BaMg₃La₂ (P4/mmm, No. 123) | r2SCAN+D3(BJ)-ATM+SOC | volume per atom: 34 Å³/atom
6H-ZnS (P63mc) | r2SCAN | volume per atom: 20 Å³/atom; vs observed: ZnS (4-layer polytype, P63mc): volume = 19.81 Å³/atom (diffraction)
HfRu₄Zn₂Ge (P4/mmm, No. 123) | optB88-vdW | volume per atom: 15 Å³/atom
Ti2NiAu (P4mm) | LDA | volume per atom: 14 Å³/atom